{"compound": "orthorhombic Hf5O9S", "space_group": "Pca21", "method": "HSE06", "calculated band-gap energy [eV]": 3.27}
{"compound": "CsTaN2", "space_group": "I-42d", "method": "HSE06", "calculated band-gap energy [eV]": 3.24, "observed": "CsTaN2 (Fd-3m): band gap 2.2 eV (powder, diffuse reflectance)"}